compound; space group; system; functional; remark; result; observed
AlAs4NSb4; I-4; -; PBEsol; -; lowest optical-branch frequency at the BZ center (negative for an imaginary mode) 49.02 cm-1; -
ordered Cs0.5Rb0.5VAs2; F-43m; -; TM; -; E_f -0.16 eV atom⁻¹; -
ordered Mo1.5W1.5Pt; R32; -; EAM (force field); -; average volume per atom 16.3 A^3/atom; -
CaNi2AgZn2; P-3m1; on the lattice of CaAu2AgZn2; HSE06; without LO-TO splitting; highest phonon wavenumber at q = 0 (without LO–TO splitting) 185 cm-1; -
Co2Ta3W; Fmm2; (001) plane strained biaxially by -0.75%; r2SCAN; without LO-TO splitting; highest phonon wavenumber at q = 0 (without LO–TO splitting) 361 cm-1; -
TaWMo4; Cmmm; -3% biaxial strain in the (010) plane; PBEsol; -; "near-Fermi-level density of states (DOS, window half-width ≈ 0.2 eV) 0.477 states/eV per atom; E(ε) − E(0) 50.49 meV atom⁻¹; average in-plane stress (tensile positive) -17.53 GPa"; -
ordered CuIn0.5Ga0.5; P4/mmm; -; vdW-DF-cx; doubtful; ⟨vF⟩ 8.974 10⁵ m/s; -
Ba4P2S; Cmce; -; MACE-MPA-0 (machine-learned potential); -; maximum zone-centre vibrational frequency of the computational cell 273.8 cm-1; -
BCo; Pnma; under biaxial strain of +1.6% in the (001) plane, other dimensions fixed; WC; -; near-Fermi-level density of states (DOS, window half-width ≈ 0.2 eV) 0.242 states/eV per atom; -
ordered Sn0.5Ge0.25Si0.25; P3m1; -; PET-OMat-S (machine-learned potential); -; "polycrystalline shear modulus in the Voigt-Reuss-Hill approximation 25.92 GPa; Young's modulus (Voigt–Reuss–Hill average) 65.75 GPa; single-crystal elastic constant C11 82.63 GPa; single-crystal elastic constant C12 29.94 GPa; single-crystal elastic constant C13 25.38 GPa; single-crystal elastic constant C33 99.99 GPa"; -
NaCaLaH6; P3; -; PET-MAD-S 1.6 (machine-learned potential); -; E_f -0.56 eV atom⁻¹; -
ordered Cs1.5Rb0.5Te; P-4m2; (001) plane strained biaxially by -0.75%; r2SCAN+D3(BJ); -; average volume per atom 56.3 A^3/atom; -
PbZn2HgSe2Te2; Cm; -; LDA; -; computed bandgap energy 0.78 eV; -
AlAsGa4N4; I-4m2; pressure: 10 GPa; HSE12; -; near-Fermi-level density of states (DOS, window half-width ≈ 0.2 eV) 0.029 states/eV per atom; -
FrCsAt2; P4/mmm; -1.6% biaxial strain in the (001) plane; r2SCAN; -; strain perpendicular to the (001) plane 0.948 %; -
ordered SnGe1.5Si0.5N4; R3m; -; PBEsol; -; Debye temperature from elastic wave velocities 662.7 K; -
Cl2INa; P6_3/mmc; -; r2SCAN+SOC; -; mh* (harmonic average over directions) 1.110 m0; -
MgTiNi4; F-43m; -; r2SCAN; -; "near-Fermi-level density of states (DOS, window half-width ≈ 0.2 eV) 0.680 states/eV per atom; Drude ħω_p (rms average over x, y and z) 2.661 eV; ρ × λ (directional average) 19.12 10⁻¹⁶ Ω m²"; -
Cu2InO2ScTe2; P4mm; pressure: 15 GPa; PBEsol; -; lowest optical-branch frequency at the BZ center (negative for an imaginary mode) 85.22 cm-1; -
Ta4Nb3Ti; P4/mmm; -; PBEsol; -; "single-crystal elastic constant C33 248.9 GPa; single-crystal elastic constant C44 45.12 GPa; VRH Poisson's ratio 0.383; polycrystalline longitudinal sound velocity 4.443 km s⁻¹; transverse wave speed cT in a polycrystalline solid 1.938 km s⁻¹; Debye temperature from elastic wave velocities 251.3 K"; -
Bi5O12SbW; P1; -; r2SCAN; -; distance from Bi to its farthest first-shell neighbor 2.958 Å; -
CsI6InRb2; R3; -; HSE06; -; computed minimum direct band gap 2.937 eV; -
GeSbScTe4; R3m; under biaxial strain of +3% in the (0001) plane, other dimensions fixed; r2SCAN+rVV10; without LO-TO splitting; highest phonon wavenumber at q = 0 (without LO–TO splitting) 227 cm-1; -
GeMgO5Zn3; Imm2; -; r2SCAN; -; "density ρ 4.908 g cm⁻³; mean distance to the closest neighbouring atom 1.996 Å; a-axis lattice constant 3.273 Å; unit-cell parameter b 3.282 Å; unit-cell edge length c 23.50 Å; mean distance between the germanium site and the 4 closest atoms 2.188 Å"; -
AlPd2Ta; P4/mmm; (001) plane strained biaxially by +2%; HSE06; -; average volume per atom 15.3 A^3/atom; -
Ba2Li; I4/mcm; keeping the Ba2Zn lattice; PBEsol; -; lowest optical-branch frequency at the BZ center (negative for an imaginary mode) -34.07 cm-1; -
NiSnSb; R-3m; -; PET-OMat-S (machine-learned potential); -; average volume per atom 21.3 A^3/atom; -
scheelite-type AgO4Re; -; -; PBEsol; -; "unit-cell edge length c 11.32 Å; density ρ 7.366 g cm⁻³"; a = 5.366, c = 11.845 Å (powder XRD), density = 6.933 g/cm³
AlNbO4; P2/c; +1% biaxial strain in the (100) plane; LDA; -; average volume per atom 10.0 A^3/atom; -
NaIn2GaBr4; P2/m; on the lattice of NaIn2GaI4; PBEsol; -; "lowest optical-branch frequency at the BZ center (negative for an imaginary mode) -44.08 cm-1; average ε∞ 4.775; mean long-wavelength refractive index 2.185"; -
Ni2PdSe4; Cmmm; -; PBEsol; -; E_f -0.20 eV atom⁻¹; -
BaGe2RhSi; Fmm2; -; PBEsol; -; "near-Fermi-level density of states (DOS, window half-width ≈ 0.4 eV) 0.420 states/eV per atom; maximum zone-centre vibrational frequency of the computational cell 289.4 cm-1; mixing enthalpy with respect to I4mm BaRhGe3 and I4mm BaRhSi3 15.57 meV atom⁻¹"; -